DFT results

Q: What does DFT (LDA) give for Hf4Nb2C3N3 (P2/m)?
A: The density of states within about 0.4 eV of the Fermi level is 0.282 states/eV per atom.

Q: What does hybrid DFT (HSE06) give for a Pd substitutional on Pt in BaMgPt2Al (I-4m2) (substituted fraction x = 1/10)?
A: The density of states within about 0.4 eV of the Fermi level is 0.390 states/eV per atom.

Task: estimate the vdW-DF2 result for Nb substituting for V (site 3 of 3) in V10Si6C (P-31m) (1 in 20).
Answer: density of states within about 0.4 eV of the Fermi level 0.718 states/eV per atom

Q: What does DFT (r2SCAN) give for a neutral O-site vacancy (site 4 of 4) in Ba2V5O9 (P4/mmm) (32-atom supercell) (remark: doubtful)?
A: The density of states within about 0.4 eV of the Fermi level is 0.388 states/eV per atom, the spin polarisation near the Fermi level is 53.09 %, the net spin moment of the cell is 5.249 μB and the largest spin moment on one atom is 1.095 μB.

Q: What does DFT (PBEsol) give for Fe3PtN (Pm-3m)?
A: The density of states within about 0.4 eV of the Fermi level is 0.864 states/eV per atom, the spin polarisation near the Fermi level is -53.11 % and the largest spin moment on one atom is 2.311 μB.

Q: What does hybrid DFT (HSE06) give for a neutral W self-interstitial in NbWIrO9 (P3) (36-atom supercell)?
A: The density of states within about 0.4 eV of the Fermi level is 0.227 states/eV per atom.

Q: What does DFT (PBEsol) give for Ti8Si2C3N (Cm)?
A: The density of states within about 0.4 eV of the Fermi level is 0.469 states/eV per atom and the energy of mixing from Ti4SiN2 and Ti4SiC2 in the Cmcm structure is -7.414 meV/atom.

Q: What does HSEsol give for a neutral Mo-site vacancy (next to 1 V and 7 W) in VW5Mo6 (Immm) (24-atom supercell)?
A: The density of states within about 0.4 eV of the Fermi level is 0.404 states/eV per atom.

Task: estimate the DFT (PBEsol) result for a neutral Y-site vacancy (site 1 of 2) in CaY2ZrP4 (P2/m) (32-atom supercell).
Answer: density of states within about 0.4 eV of the Fermi level 0.354 states/eV per atom

Task: estimate the HSE12 result for Ti5C4N (R-3m).
Answer: density of states within about 0.4 eV of the Fermi level 0.138 states/eV per atom

Q: What does r2SCAN+rVV10 give for a neutral F self-interstitial in Rb2OsF6 (P-3m1) (27-atom supercell) (remark: doubtful: the cells may differ in a second way, such as a distortion that only some of them made, so their differences needn't come from the stated change)?
A: The density of states within about 0.4 eV of the Fermi level is 0.161 states/eV per atom.

Task: estimate the HSE12 result for D019 Fe3Ga (P63/mmc).
Answer: density of states within about 0.4 eV of the Fermi level 0.330 states/eV per atom, spin polarisation near the Fermi level -29.03 % and largest spin moment on one atom 3.178 μB
In experiments on Fe3Ga (Fm-3m), the ordered moment is 2.5 μB (for Fe).